Calculations on Hf5CN4 in No. 166 (-1% [0001] uniaxial strain) with PBEsol yield an average transverse strain of 0.280 %.

Calculations on SnSiO4 in P-421m with rigid-ion Morse (force field) yield an elastic stiffness c44 of 95.49 GPa, an isotropic Poisson ratio (VRH) of 0.290, a longitudinal sound speed in the polycrystalline material of 8.441 km s⁻¹, an aggregate shear-wave velocity VS of 4.590 km s⁻¹ and a Debye temperature (elastic) of 705.8 K.

Calculations on Sr3ScCoO6 in No. 167 with PBE+U yield an a-axis length of 9.707 Å and a c-axis lattice parameter of 10.83 Å.

Calculations on β-TaNO (+0.8% biaxial strain parallel to (010)) with LDA yield a calculated minimum direct band gap of 2.118 eV. Experimentally, unstrained TaNO (P21/c) has a smallest direct gap of 2.67 eV (powder, optical).

With RPBE+D3, we obtain for K4BePAs in No. 160 (sheared by +1.12% between the [1-100] and [0001] axes) (remark: doubtful) a direction-averaged hole mass mh (harmonic mean) of 2.850 m0.

With PBEsol, we obtain for TiYAl2O6 in No. 123 an average volume per atom of 9.6 A^3/atom.

With r2SCAN, we obtain for Ta4RuS8 in No. 164 (+3% biaxial strain parallel to (0001)) a calculated energy gap of 0.00 eV.

With PBE, we obtain for InAuO in P4/mmm an enthalpy of formation of 0.05 eV per atom.